DFT results

Task: estimate the GGA-PBEsol result for monoclinic CoGe₂Ni₃Si₂ [Pm].
Answer: formation energy -0.48 eV/atom

Q: What does DFT-LDA give for rhombohedral ordered Sn₀.₁₂₅Ge₀.₆₂₅Si₀.₂₅ [R3m]?
A: The density of states within about 0.2 eV of the Fermi level is 0.038 states/eV per atom.

Task: estimate the SevenNet-l3i5 (machine-learned potential) result for orthorhombic AlB₂Sb₃ [Imm2].
Answer: shear modulus (Hill average) 34.53 GPa, Young's modulus (Hill average) 87.69 GPa, Poisson's ratio (Hill average) 0.270, Vickers hardness (empirical estimate) 5.214 GPa, longitudinal speed of sound in a polycrystal 4.580 km/s and transverse speed of sound in a polycrystal 2.571 km/s

Q: What does GGA-PBEsol give for tetragonal Cu₂ZnSnS₄ (copper zinc tin sulphide) [I-4] (uniaxial [001] strain of -1.5%)?
A: The volume is 19.4 Å³/atom.
In the lab, unstrained Cu2ZnSnS4 (I-4) shows a volume of 20.02 Å³/atom (293 K, diffraction).

Task: estimate the DFT-LDA result for hexagonal-diamond Ge [P63/mmc] (+2.4% biaxial strain in the (0001) plane) (remark: without LO-TO splitting).
Answer: highest zone-center phonon 288 cm-1
Experimentally, unstrained Ge (4-layer polytype, P63/mmc) has a highest zone-centre phonon of 299 cm⁻¹ (powder, Raman).

Q: What does r²SCAN give for cubic Pt (platinum) [Fm-3m]?
A: The bulk modulus is 273 GPa.
In the lab, it shows a bulk modulus of 276.4 GPa (300 K, Vinet fit, shock compression).

Task: estimate the PET-MAD-S 1.6 (machine-learned potential) result for hexagonal MoN₃W₂ [P-6m2] (biaxially strained by +2% in the (0001) plane, cell otherwise fixed) (remark: without LO-TO splitting).
Answer: highest zone-center phonon 467 cm-1

Task: estimate the vdW-DF-cx result for alpha-germanium(II) selenide [Pnma].
Answer: energy relative to the rocksalt structure 6.83 meV/atom

Q: What does DFT-LDA give for CsCl-type MnV?
A: The density of states within about 0.4 eV of the Fermi level is 0.512 states/eV per atom.

Q: What does r2SCAN+D4 give for trigonal ordered In₀.₂₅Ga₀.₇₅Se₀.₅S₀.₅ [P3m1]?
A: The bulk modulus is 31 GPa.

Q: What does GGA-PBEsol give for orthorhombic GeSi₅ [Pmma] (uniaxial [010] strain of -1.6%)?
A: The volume is 20.4 Å³/atom.

Q: What does PBE+D4 give for trigonal SSeTeZn₃ [P3m1] (remark: doubtful: it includes the strain energy of another functional's geometry)?
A: The formation energy is -0.60 eV/atom.

Task: estimate the PET-OMAD-S (machine-learned potential) result for triclinic CdGeO₇SiSn [P1] (uniaxial [010] strain of -1.2%).
Answer: volume 12.5 Å³/atom

Task: estimate the MACE-MPA-0 (machine-learned potential) result for tetragonal CdMn₄P₄S [I4/mmm].
Answer: lowest optical phonon at the zone centre (negative if imaginary) -99.56 cm⁻¹

Q: What does GGA-PBEsol give for rhombohedral Al₂B₃N₅ [R3m] (uniaxial [0001] strain of +1.5%)?
A: The electron effective mass is 0.45 m_e.

Task: estimate the PBE+U result for FeInF5 [Cmcm].
Answer: largest spin moment on one atom 3.790 μB

Task: estimate the GGA-PBE result for cubic perovskite barium zirconium oxide.
Answer: electron effective mass 0.50 m_e

Q: What does vdW-DF-C09 give for tetragonal ordered CaSn₀.₅Ge₀.₅F₄ [P4mm] (remark: doubtful)?
A: The hole mass (harmonic mean over directions) is 2.634 m_e.

Q: What does rev-vdW-DF2 give for C3Si [P3m1]?
A: The calculated smallest direct gap is 2.977 eV.

Q: What does B3LYP give for trigonal S (elemental sulfur) [P3₂21] (at 3 GPa)?
A: The calculated band gap is 2.56 eV.
Measurements on S (Fddd) at ambient pressure find a band gap of 2.6 eV (300 K).

Q: What does r2SCAN+rVV10 give for BiSb3SeTe5 [Cm] (-1% biaxial strain in the (001) plane)?
A: The calculated band gap is 0.34 eV.

Task: estimate the GGA-PBEsol result for InC [Fm-3m].
Answer: density of states within about 0.2 eV of the Fermi level 0.505 states/eV per atom, mean Fermi velocity 7.978 10⁵ m/s, shear modulus (Hill average) 64.70 GPa, Young's modulus (Hill average) 168.8 GPa, elastic constant C11 248.1 GPa and elastic constant C12 92.09 GPa

Task: estimate the r²SCAN result for Mg2GeSiO6 [Cc] (+4.5% shear strain between [100] and [010]).
Answer: electron effective mass 0.46 m_e

Task: estimate the r²SCAN result for tetragonal Co₃MoRu₃Ti [P4mm] (at 6 GPa).
Answer: calculated band gap 0.00 eV

Q: What does RPBE give for rhombohedral Al₂BaO₆Zr [R32]?
A: The calculated smallest direct gap is 3.114 eV.

Task: estimate the RPBE result for monoclinic CoRu [Pm].
Answer: density of states within about 0.2 eV of the Fermi level 1.338 states/eV per atom, spin polarisation near the Fermi level -11.90 % and largest spin moment on one atom 1.483 μB

Q: What does r²SCAN give for Al4Ga3P5As2 [R3m] (remark: doubtful: it includes the strain energy of another functional's geometry)?
A: The formation energy is -0.62 eV/atom.

Task: estimate the PET-MAD-S 1.6 (machine-learned potential) result for BC2N [P2221] (-0.8% biaxial strain in the (010) plane).
Answer: energy relative to the unstrained cell 2.167 meV/atom and mean in-plane stress, positive in tension -7.484 GPa

Task: estimate the GGA-PBEsol result for wurtzite gallium monoarsenide.
Answer: volume 23.0 Å³/atom
When GaAs (F-43m) is measured, the volume is 22.59 Å³/atom (diffraction).

Task: estimate the AM05 result for LaAuAl3 [I4mm].
Answer: volume 20.5 Å³/atom

Task: estimate the r²SCAN result for orthorhombic InSeTeY [Ima2].
Answer: density 5.631 g/cm³, mean distance to the nearest neighbour 2.951 Å, lattice constant a 7.670 Å, lattice constant b 8.172 Å, lattice constant c 7.722 Å and mean distance from the Y site to its 4 nearest neighbours 2.914 Å

Q: What does vdW-DF2 give for Pb2ZrTiO6 [Cm]?
A: The formation energy is -2.75 eV/atom.